DFT results

[PBE+D3(BJ)] NbWSe4 (space group P-6m2), +3.6% (0001) biaxial strain: strain component in the direction normal to (0001) = -1.276 %
[DFT-PBEsol] delafossite ScCuO2 (space group R-3m), shear strain of +0.75% between the [11-20] and [1-100] directions: computed bandgap energy = 2.19 eV [experiment: unstrained ScCuO2 (3-layer polytype, R-3m): optical gap = 3.88 eV (powder, UV-vis absorption spectra)]
[PBE+U] BaSr2Mn3O9 (space group P63/mmc): net spin moment = 0.00 Bohr magnetons per atom
[BLYP] Co3Pd (space group C2/m), fixed Co3Cu cell: computed bandgap energy = 0.00 eV
[WC] TiNbMoSi6 (space group P2), -1.2% biaxial strain in the (001) plane: average volume per atom = 13.7 Å^3/atom
[MACE-MPA-0 (machine-learned potential)] Ni6BSn2 (space group P-62m): G_H = 38.38 GPa, Hill Young's modulus E_H = 105.8 GPa, elastic stiffness c11 = 192.5 GPa, elastic stiffness c12 = 141.9 GPa, elastic stiffness c13 = 120.9 GPa, elastic stiffness c33 = 166.8 GPa
[PBE+U] Gd2Co3Zn9 (space group Cmcm): largest atomic spin magnetic moment = 6.950 μ_B
[DFT-PBE] iron monosilicide (FeSi) (space group Pm-3m): structural energy difference relative to the P213 form = 24.98 meV per atom
[DFT-r2SCAN] HfSi (space group Cmmm): D_calc = 9.816 g/cm³, mean nearest-neighbour (NN) spacing = 2.702 Å, unit-cell edge length a = 3.868 Å, b = 4.789 Å, unit cell dimension c = 3.773 Å, ⟨d⟩ from the Hf site to its 4 NNs = 2.702 Å [experiment: HfSi (FeB type, Pnma): density = 10.27 g/cm³]
[DFT (LDA)] PbZnTe2 (space group P-4m2), fixed HgZnTe2 cell (remark: without LO-TO splitting): highest optical phonon frequency at Γ = 230 cm⁻¹
[PBE+U] CdCr4O9 (space group P4/n): ΔE_f = -1.75 eV/atom
[DFT-PBE] ZrCrN2 (space group P-6m2) (remark: without LO-TO splitting): highest optical phonon frequency at Γ = 607 cm⁻¹